Calculations on Ga3InLa4O12 [No. 2] with PET-OMat-S (machine-learned potential) yield a volume of 12.9 Å3/atom.
With DFT (r2SCAN), we obtain for Sr2CdO3 [No. 71] a volume of 15.7 Å3/atom.
With hybrid DFT (HSE06), we obtain for Ca4Sr2SeTe5 [No. 12] (-1% uniaxial strain along [010]) a volume of 32.9 Å3/atom.
With r2SCAN+rVV10, we obtain for Sn4H8N2S2 [No. 15] a volume of 16.3 Å3/atom.
With DFT (PBEsol), we obtain for MgZnO2 [C2/m] (at 8 GPa) a volume of 9.2 Å3/atom.
With PET-OMAD-S (machine-learned potential), we obtain for InSn2AgTe4 [No. 74] (Imma order with 62% unlike pairs) a volume of 28.4 Å3/atom.
Calculations on ZnCdTe2 [No. 160] (-2% biaxial strain in the (0001) plane) with optB88-vdW yield a volume of 32.2 Å3/atom.
Calculations on Sc2TaNbO8 [Pnc2] (at 12 GPa) with DFT (r2SCAN) yield a volume of 11.0 Å3/atom.
With PET-OMAD-S (machine-learned potential), we obtain for In2Al5P6As [R3m] (+1.5% biaxial strain in the (11-20) plane) a volume of 22.6 Å3/atom.
Calculations on Ge5Si5C2 [Cm] with DFT (r2SCAN) yield a volume of 17.6 Å3/atom.
Calculations on Al15La3Si5O37 [No. 9] with DFT (PBEsol) (remark: doubtful: the cell isn't fully relaxed) yield a volume of 10.2 Å3/atom.
Calculations on Cd2GeSe4 [No. 1] with MACE-MPA-0 (machine-learned potential) yield a volume of 29.3 Å3/atom.
Calculations on WC-type ZrSe with DFT (PBEsol) yield a volume of 19.5 Å3/atom.
Calculations on PtFeMnTi [No. 47] (+1.2% uniaxial strain along [001]) with DFT (PBEsol) yield a volume of 13.3 Å3/atom.
Calculations on LiAgBa2Te2F2 [No. 115] with hybrid DFT (HSE06) yield a volume of 25.0 Å3/atom.
Calculations on In2BaO4 [No. 11] (-1.6% biaxial strain in the (100) plane) with DFT (r2SCAN) yield a volume of 15.5 Å3/atom. Measurements on unstrained In2BaO4 (P21/c) find a volume of 14.68 Å³/atom (diffraction).
With DFT (r2SCAN), we obtain for UH2O4 [No. 64] (+1% biaxial strain in the (100) plane) a volume of 10.9 Å3/atom. Experimentally, unstrained UH2O4 (Pbca) has a volume of 12.59 Å³/atom (diffraction).
Calculations on Ga2STe2 [No. 44] with DFT (r2SCAN) yield a volume of 29.2 Å3/atom.
Calculations on Pd5V [No. 65] (-1.6% biaxial strain in the (100) plane) with SOGGA yield a volume of 13.9 Å3/atom.
Calculations on double perovskite DyBa2SbO6 with GAM yield a volume of 15.7 Å3/atom. Experimentally, DyBa2SbO6 (Fm-3m) has a volume of 14.98 Å³/atom (diffraction).
Calculations on Ga2MgTe4 [No. 40] with DFT (PBEsol) yield a volume of 31.6 Å3/atom.
Calculations on PdBaS2O [No. 63] with MACE-MPA-0 (machine-learned potential) yield a volume of 20.8 Å3/atom.
Calculations on Lu5Sb3S [No. 193] with DFT (PBEsol) yield a volume of 22.7 Å3/atom.
With DFT (PBEsol), we obtain for RuPt2CoFe6 [No. 99] a volume of 12.2 Å3/atom.